Calculated properties

BeCdSn2Bi4 in #82
functional: DFT (PBEsol)
average volume per atom: 34 A^3/atom

Nb3MoAl2C2 in P3m1
functional: WC
average volume per atom: 14 A^3/atom

BaAuZnIn in R3m
functional: hybrid DFT (HSE06)
average volume per atom: 28 A^3/atom

Al2S2Te in #109
functional: DFT (r2SCAN)
average volume per atom: 26 A^3/atom

NaNCO in #148
functional: DFT (r2SCAN)
average volume per atom: 18 A^3/atom

In3SeS in P2/m
functional: PET-OMAD-S (machine-learned potential)
average volume per atom: 25 A^3/atom

LiPtGa2 in #225
functional: PET-OMAD-S (machine-learned potential)
average volume per atom: 14 A^3/atom
measured: volume 13.87 Å³/atom (diffraction)

Sr2AgAuCu2Si4 in #21
functional: DFT (r2SCAN)
average volume per atom: 19 A^3/atom

Ca3Ag2Ga in #123
functional: MACE-MPA-0 (machine-learned potential)
average volume per atom: 25 A^3/atom

LaRuIrGa2 in #119
functional: DFT (r2SCAN)
average volume per atom: 19 A^3/atom

Zn3CdGa2P2N8 in #1
functional: HISS
average volume per atom: 11 A^3/atom

SnSiC in Cm
functional: DFT (r2SCAN)
average volume per atom: 17 A^3/atom

ZrNb3C3 in #160, at 4.5 GPa
functional: DFT (r2SCAN)
average volume per atom: 13 A^3/atom

Y2AgSn in Fm-3m
functional: r²SCAN-L
average volume per atom: 25 A^3/atom

Nb5Mo in #65
functional: DFT (PBEsol)
average volume per atom: 17 A^3/atom

InYAuAg in #216
functional: DFT (PBEsol)
average volume per atom: 20 A^3/atom

HgF2 in Pnma
functional: PET-MAD-S 1.6 (machine-learned potential)
average volume per atom: 13 A^3/atom
measured: HgF2 (Fm-3m): volume 14.17 Å³/atom (diffraction)

MoCrN in #129
functional: OFR2
average volume per atom: 10 A^3/atom

Ge2SO3 in Cm
functional: rVV10
average volume per atom: 14 A^3/atom

ZnIn2S2Te2 in #1
functional: DFT (r2SCAN)
average volume per atom: 29 A^3/atom

AgPtSb in F-43m
functional: hybrid DFT (HSE06)
average volume per atom: 21 A^3/atom

Mg3Zr2 in R-3m, +3% biaxial strain in the (0001) plane
functional: rVV10
average volume per atom: 24 A^3/atom

MoVTe4 in P-6m2, -4.5% uniaxial strain along [1-100]
functional: rVV10
average volume per atom: 26 A^3/atom

Zr2Ga in P63/mmc
functional: GAM
average volume per atom: 20 A^3/atom
measured: Zr2Ga (I4/mcm): volume 20.39 Å³/atom (diffraction)

BaNbNO2 in P4mm
functional: DFT (r2SCAN)
average volume per atom: 15 A^3/atom

Sc3Ru2Cd in #123
functional: DFT (PBEsol)
average volume per atom: 18 A^3/atom

MgNi2AsP in Fmm2
functional: HSE12
average volume per atom: 14 A^3/atom

Cd2SnGeP4 in #82
functional: hybrid DFT (HSE06)
average volume per atom: 24 A^3/atom

Mg2LuAs2 in #164
functional: DFT (PBEsol)
average volume per atom: 21 A^3/atom

Ba4O3 in #215
functional: MACE-MPA-0 (machine-learned potential)
average volume per atom: 33 A^3/atom

Al2GaB2P5 in #8
functional: r²SCAN+rVV10
average volume per atom: 17 A^3/atom

Ag3Au5 in #38
functional: MACE-MPA-0 (machine-learned potential)
average volume per atom: 18 A^3/atom